{"compound": "alpha-tetrathiafulvalene (C₆H₄S₄)", "system": "at 6 GPa", "experiment": "C6H4S4 (P21/c) at ambient pressure: volume 14.38 Å³/atom (290 K, diffraction)", "method": "rVV10", "atomic volume [A^3/atom]": 11}
{"compound": "HfZr2Cu", "space_group": "P4/mmm", "method": "PET-OMat-S (machine-learned potential)", "E_f [eV atom⁻¹]": -0.1}
{"compound": "K₂N₂Ti", "space_group": "No. 164", "system": "+2.4% biaxial strain in the (0001) plane, other dimensions held", "method": "GGA-PBEsol", "DOS within ~0.2 eV of EF [states/eV per atom]": 0.472, "E(ε) − E(0) [meV atom⁻¹]": 11.13, "mean biaxial stress (tension positive) [GPa]": 3.973}
{"compound": "SeSn₂Te", "space_group": "No. 123", "system": "on the lattice of Ge2SeTe", "method": "r2SCAN meta-GGA", "lowest ω_opt(Γ) (< 0 if imaginary) [cm-1]": 33.94}
{"compound": "Co₂Ta", "space_group": "No. 227", "system": "on the lattice of PuCo2", "method": "r2SCAN meta-GGA", "magnetization M [μB/atom]": 1.2}
{"compound": "Co₃Fe₂", "space_group": "No. 156", "system": "-2% uniaxial strain along [0001]", "method": "BLYP", "magnetization M [μB/atom]": 1.7}
{"compound": "Fe₆InSb", "space_group": "No. 123", "system": "+3.6% biaxial strain in the (001) plane", "method": "GGA-PBEsol", "DOS within ~0.2 eV of EF [states/eV per atom]": 0.899, "spin polarization around the Fermi energy [%]": -42.19, "highest spin magnetic moment among all atomic sites [Bohr magnetons]": 2.458, "magnetocrystalline anisotropy K per atom (K > 0 for an easy axis) [meV atom⁻¹]": -0.145, "K_MCA (> 0 for an easy axis) [MJ/m³]": -1.743, "orbital moment m_orb of the most strongly magnetic element [Bohr magnetons]": 0.062}
{"compound": "CdCr₂GeO₆", "space_group": "No. 146", "method": "SevenNet-0 (machine-learned potential)", "Hill shear modulus [GPa]": 66.20, "polycrystalline Young's modulus (Hill) [GPa]": 176.2, "C11 [GPa]": 279.2, "C12 [GPa]": 150.3, "C13 [GPa]": 118.4, "C33 [GPa]": 240.5}
{"compound": "Al₂O₉TiY₃", "space_group": "No. 164", "method": "GGA-PBEsol", "DOS within ~0.4 eV of EF [states/eV per atom]": 0.325, "spin polarization around the Fermi energy [%]": 22.69, "highest spin magnetic moment among all atomic sites [Bohr magnetons]": 0.265}
{"compound": "HgMn₅Se₃Te₃", "space_group": "No. 156", "method": "SevenNet-l3i5 (machine-learned potential)", "C44 [GPa]": 9.01, "Poisson's ratio (Hill)": 0.386, "longitudinal sound velocity vl (polycrystalline) [km/s]": 3.176, "transverse elastic wave velocity in the polycrystal [km/s]": 1.370, "Debye temperature derived from elastic moduli [K]": 148.6}
{"compound": "PtRu₂Si₄Ti", "space_group": "No. 6", "method": "LAK", "DOS within ~0.2 eV of EF [states/eV per atom]": 0.169}
{"compound": "FeCu7", "space_group": "Fm-3m", "method": "PBEsol+DMFT", "remark": "not the ground state", "maximum long-time d-shell magnetic moment in the paramagnetic phase [Bohr magnetons]": 2.388, "largest instantaneous d-shell moment m_inst [Bohr magnetons]": 2.588}